DFT results

Calculations on strontium thioaluminate (I422, No. 97) with PET-OMAD-S (machine-learned potential) (remark: without LO-TO splitting) yield a top zone-centre optical mode of 499 cm⁻¹.

Calculations on SrMgPCl (P3m1, No. 156) with DFT-LDA yield a calculated E_g (direct) of 2.312 eV.

With GGA-PBEsol, we obtain for Cs2SnF6 (P-3m1) a calculated E_g (direct) of 5.603 eV.

Calculations on ZrNiSi2 (P4/nmm, No. 129) with r²SCAN yield a volume of 15.2 Å3/atom.

Calculations on SrPbCl4 (P4/mmm) with GGA-PBEsol yield a mean electronic dielectric constant ε_∞ of 3.865, a long-wavelength refractive index n_∞ averaged over polarisation directions of 1.966 and a double refraction (n_e − n_o) of -0.035.

Calculations on GaAl5P5As (Cm, No. 8) (+2% (001) biaxial strain) with GGA-PBEsol (remark: without LO-TO splitting) yield a top zone-centre optical mode of 429 cm⁻¹.

With WC, we obtain for tetrataenite (NiFe) (-1.5% [100] uniaxial strain) a density of states N(E) averaged over approximately E_F ± 0.2 eV of 0.649 states/eV per atom, a spin polarization near E_F of -36.05 % and a largest single-site spin moment (m_max) of 2.612 μ_B. In the lab, unstrained NiFe (alloy, Fm-3m) shows an ordered moment of 2.6 μB (for Fe, neutron diffuse scattering).

Calculations on ordered K0.5Na0.5SnBr3 (R3, No. 146) with HSE06+BSE yield a refractive index at 589 nm including excitonic effects of 2.529.

Calculations on RbNaTeCl6 (P312, No. 149) with HSE yield a calculated band gap of 3.95 eV.

With BEEF-vdW, we obtain for silver thioarsenate (I-42m, No. 121) (remark: without LO-TO splitting) a top zone-centre optical mode of 337 cm⁻¹.

Calculations on PdCuPO (P4/nmm, No. 129) with MACE-MPA-0 (machine-learned potential) yield a B_0 of 97 GPa.

With HSE, we obtain for PtAu5 (Cmmm, No. 65) (-1.2% (100) biaxial strain) (remark: without LO-TO splitting) a top zone-centre optical mode of 155 cm⁻¹.

Calculations on BaAg2 (P6/mmm, No. 191) with r²SCAN yield a volumetric mass density of 6.558 g/cm^3, an a of 4.850 Å, a cell parameter along the c axis of 4.389 Å and a mean bond length between the Ag site and its 3 nearest neighbours of 2.800 Å.

With r2SCAN+D3(BJ), we obtain for Ba2GaSbO6 (Fm-3m, No. 225) (remark: doubtful) an ε(0) of 17.8.

With GGA-PBEsol, we obtain for LiZrRhGe (F-43m, No. 216) a volume of 14.8 Å3/atom.

Calculations on Ca4P2HI (R-3m, No. 166) with GGA-PBEsol yield a lowest zone-centre optic mode frequency (negative when imaginary) of 59.48 cm⁻¹, a mean electronic dielectric constant ε_∞ of 6.681, a long-wavelength refractive index n_∞ averaged over polarisation directions of 2.585 and a double refraction (n_e − n_o) of -0.044.